First-principles data

With vdW-DF-cx, we obtain for the (010) surface of Ti3InN (C2/m) (6.2 Å film) a work function of 3.43 eV.

With HSE06 hybrid DFT, we obtain for ordered Ga0.75Al0.25P0.5Sb0.125As0.375 (Cm) a mean distance from Sb to its 4 nearest neighbours of 2.571 Å and a mean distance from As to its 4 nearest neighbours of 2.457 Å.

With r2SCAN+SOC, we obtain for a neutral barium monovacancy in Ba2 Nb1 O6 Ti1 (Fm-3m) (40-atom cell) a density of states within about 0.4 eV of the Fermi level of 0.180 states/eV per atom.

With DFT (PBEsol), we obtain for a (010)-oriented N1 O3 Sc3 surface (P21/m) (7.8 Å film) a computed smallest direct gap of 1.387 eV.

Calculations on Pd6Sn2Te (P-62m) with r2SCAN+rVV10 yield a density of states within about 0.4 eV of the Fermi level of 0.350 states/eV per atom.

With SCAN+rVV10, we obtain for Rh4Bi3PS4 (R3) a hole mass (harmonic mean over directions) of 0.401 m_e and a median energy of the optical transitions of 2.561 eV.

Calculations on Ga substituting for Ti in TiWO5 (Pmm2) (12.5% Ga) with DFT (PBEsol) yield a density of states within about 0.4 eV of the Fermi level of 0.231 states/eV per atom.

With DFT-LDA, we obtain for a (001)-oriented Rb2 Te5 surface (C2/m) (10.2 Å film) a computed smallest direct gap of 0.576 eV.

Calculations on AgCo4MnTe2Se6 (R3m) with MACE-MPA-0 (machine-learned potential) yield a transverse speed of sound in a polycrystal of 2.099 km/s and an elastic Debye temperature of 258.3 K.

Calculations on the (11-20) surface of Sc4Pd2NiZn (R-3m) (11.5 Å film) with DFT (PBEsol) yield a surface energy of 1.35 J/m².

With HSE06 hybrid DFT, we obtain for Au2 Ge1 Hg1 S4 (Pmn21) a computed band gap of 1.68 eV.

Calculations on a neutral sulfur monovacancy in Cu1 K1 S1 (P63/mmc) (24-atom cell) with DFT (PBEsol) yield a computed widest gap near the Fermi level of 0.778 eV and a computed gap between filled and empty levels of 0.778 eV.

With HSE06 hybrid DFT, we obtain for ordered CsZn0.5Cd0.5As (P-4m2) a volume of 30.9 Å³ per atom.

With r2SCAN+rVV10, we obtain for a neutral zinc monovacancy in Ni9 Si2 Zn1 (P4/mmm) (48-atom cell) a density of states within about 0.4 eV of the Fermi level of 0.684 states/eV per atom, a spin polarisation near the Fermi level of -44.35 %, a net spin moment of the cell of 10.34 μB and a largest spin moment on one atom of 0.575 μB.

With HSE06 hybrid DFT, we obtain for In2 Ni1 Te4 (I-4) a density of states within about 0.4 eV of the Fermi level of 0.569 states/eV per atom.

Calculations on a neutral H interstitial in MgIrP (Pnma) (24-atom cell) with r2SCAN meta-GGA yield a largest shift of a host atom of 0.108 Å.

Calculations on MgAgO2 (Cmmm) with MS0 yield a volume of 11.8 Å³ per atom.

With HSE06 hybrid DFT, we obtain for a (100)-oriented B1 Ca1 Ir1 surface (C2/m) (10.5 Å film) (remark: doubtful: it includes the strain energy of another functional's geometry) a surface energy of 1.90 J/m².

Calculations on Cd1 Mg1 S1 Se2 Zn1 (C2) with DFT (PBEsol) yield a volume of 24.3 Å³ per atom.

With BEEF-vdW, we obtain for a (001)-oriented Cu3 Ni1 surface (Pmmn) (12.9 Å film) (remark: doubtful: it includes the strain energy of another functional's geometry) a surface energy of 1.44 J/m².

Calculations on neutral antisite hafnium on the copper sublattice in Cu1 Hf1 K1 S3 (Cmcm) (36-atom cell) with HSE06 hybrid DFT yield a computed widest gap near the Fermi level of 1.490 eV and a computed gap between filled and empty levels of 0.000 eV. In experiments on undoped Cu1 Hf1 K1 S3 (Cmcm), the band gap is 1.7 eV (powder, diffuse reflectance).

Calculations on cadmium niobate (C2/m) with HSE06+BSE yield a binding energy of the lowest direct exciton of 0.734 eV, an energy of the lowest bright exciton of 3.972 eV, an onset of strong absorption (10 per μm) of 3.953 eV, a reflectance at 589 nm of 13.45 % and a refractive index at 589 nm of 2.158.

With HSE06 hybrid DFT, we obtain for a ruthenium substitutional on silver in chalcopyrite silver thioaluminate (1 in 10) a substitution energy of 1.70 eV.

With SOGGA, we obtain for a (101)-oriented Ag4 Sc5 Zn1 surface (P4/mmm) (9.9 Å film) (remark: doubtful: it includes the strain energy of another functional's geometry) a surface energy of 1.64 J/m².

Calculations on Au5 Ca1 Mg1 (I-4m2) with HSE06 hybrid DFT yield a formation energy of -0.53 eV per atom.

Calculations on Cu8 Pt2 Rh1 (C2/m) with r2SCAN+rVV10 yield a density of states within about 0.4 eV of the Fermi level of 0.522 states/eV per atom.

Calculations on a selenium substitutional on indium in chalcopyrite silver indium disulfide (1 in 8) with vdW-DF-cx (remark: doubtful: it includes the strain energy of another functional's geometry) yield a substitution energy of 3.19 eV.

With DFT (PBEsol), we obtain for a (110)-oriented ordered CoGa0.75Al0.25 surface (P4/mmm) (4.0 Å film) a net magnetic moment of 0.35 μB per atom.

Calculations on a (100)-oriented Cu1 Ge2 Mn1 Sr1 surface (I-4m2) (8.4 Å film) with PET-OMat-S (machine-learned potential) yield a surface energy of 1.00 J/m².

Calculations on Al1 Cu1 Pt2 (Pmmm) with HSEsol yield a volume of 13.4 Å³ per atom.

Calculations on a (001)-oriented Fe4 Pd3 Pt2 surface (C2/m) (15.3 Å film) with HSE12s (remark: doubtful: it includes the strain energy of another functional's geometry) yield a surface energy of 1.37 J/m².

Calculations on a (100)-oriented Al1 Au3 Pd4 surface (I4/mmm) (4.1 Å film) with DFT (PBEsol) yield a work function of 5.25 eV.